Simulation summary

With GFN1-xTB (tight binding), we obtain for WSSe (space group P-3m1) an energy relative to the P-6m2 order with 0% unlike pairs of 20.91 meV/atom.

Calculations on Zn2CdSe3 (space group P3m1) with PET-OMat-S+D3(BJ) (machine-learned potential) yield a volume of 24.6 Å³/atom.

With HSE06, we obtain for GaAl2InO6 (space group R3) (+2% equibiaxial strain in (0001)) a calculated smallest direct gap of 4.296 eV.

Calculations on orthorhombic perovskite barium metatitanate (uniaxial strain ε = +1% along [010]) with rigid-ion Morse (force field) (remark: doubtful) yield a volume of 12.9 Å³/atom. Experimentally, unstrained BaTiO3 (Amm2) has a volume of 12.85 Å³/atom (diffraction).

Calculations on NbTa2N3 (space group P-62c) with PET-OMat-S (machine-learned potential) yield an elastic constant C44 of 188.9 GPa.

Calculations on ScZnInO4 (space group R3m) (-2.4% uniaxial strain along [11-20]) with PBEsol yield a lowest optical phonon at the zone centre (negative if imaginary) of 78.16 cm⁻¹.

Calculations on dinickel germanide (Ni2Ge) (space group P63/mmc) (at a pressure of 4.5 GPa) with LDA (VWN) yield a calculated band gap of 0.00 eV.

Calculations on AlCu2ScO4 (space group P-3m1) with PBE yield a formation energy of -2.14 eV/atom.

With PBEsol, we obtain for a sheet of HfZrN2Br2 (+1.5% uniaxial strain in its plane, at right angles to a shortest lattice vector) an ionization potential of 6.22 eV.

Calculations on Zr5SnN8 (space group R-3m) with PBE yield a volume of 13.8 Å³/atom.

Calculations on zirconium(IV) oxide (ZrO2) (space group Pca21) (-2% equibiaxial strain in (001)) with PBEsol (remark: doubtful) yield an electron effective mass of 1.13 m_e.

With GW (G0W0 from PBE), we obtain for ordered GeS0.5Se0.5 (space group Pmn21) (applied [100]–[001] shear of +2.4%) a calculated smallest direct gap of 1.586 eV. Experimentally, unstrained GeS0.5Se0.5 (alloy, Pnma) has a smallest direct gap of 1.38 eV (polarised absorption and photoreflectance).

With PBEsol, we obtain for Ge2SnTiO6 (space group Fm-3m) (at a pressure of 3 GPa) a lattice constant a of 7.810 Å, a density of 5.687 g/cm³, a mean distance to the nearest neighbour of 2.087 Å and a mean distance from the Ge site to its 12 nearest neighbours of 2.762 Å.

Calculations on Pb2SrBaO6 (space group P4/mmm) with MACE-MPA-0 (machine-learned potential) yield a lowest optical phonon at the zone centre (negative if imaginary) of -83.27 cm⁻¹.

With TASK, we obtain for GeTiO3 (space group Pm-3m) (remark: doubtful) an electron effective mass of 0.69 m_e.

Calculations on ordered Ge0.4Si0.6 (space group R-3m) with LAK yield a calculated smallest direct gap of 1.201 eV.

Calculations on InAlPSb (space group Pmm2) (-1.2% uniaxial strain along [001]) with PBEsol yield an energy relative to the unstrained cell of 0.648 meV/atom and a uniaxial stress, positive in tension of -0.623 GPa.

With PBE, we obtain for Sn2NiCu3Ag2 (space group Pm) (-3% equibiaxial strain in (100)) a longest distance from Sn to its first shell of neighbours of 3.263 Å and a strain normal to the (100) plane of 5.263 %.

With PBE, we obtain for SnFe6As (space group P-6m2) (-3% equibiaxial strain in (0001)) a density of states within about 0.2 eV of the Fermi level of 0.674 states/eV per atom, a spin polarisation near the Fermi level of -8.29 %, a largest spin moment on one atom of 2.366 μB, an energy relative to the unstrained cell of 19.80 meV/atom and a mean in-plane stress, positive in tension of -8.181 GPa.

Calculations on AlFeBi2O6 (space group R3) (uniaxial strain ε = -1.5% along [0001]) with HSEsol (remark: not the ground state) yield a calculated band gap of 3.11 eV.

Calculations on MnSe (space group Fm-3m) with MACE-MPA-0 (machine-learned potential) (remark: not the ground state) yield a longitudinal speed of sound in a polycrystal of 4.211 km/s, a transverse speed of sound in a polycrystal of 2.334 km/s and an elastic Debye temperature of 284.7 K. As measured, it has a Debye temperature of 360 K (cubic).

With PBE, we obtain for Zr3Ti4N7 (space group R3m) (-1.5% uniaxial strain along [0001]) a lattice constant a of 3.132 Å, a lattice constant c of 52.53 Å, a density of 6.285 g/cm³, a mean distance to the nearest neighbour of 2.185 Å, a shortest distance from Zr to its first shell of neighbours of 2.251 Å and a longest distance from Zr to its first shell of neighbours of 2.261 Å.

With PBE, we obtain for a free-standing 2D crystal of ordered PbS0.5Se0.5 a mean in-plane Young's modulus of the sheet of 36.09 N/m.

With WC, we obtain for L12 PtPd3 (using the Pd3Fe cell parameters) a calculated band gap of 0.00 eV.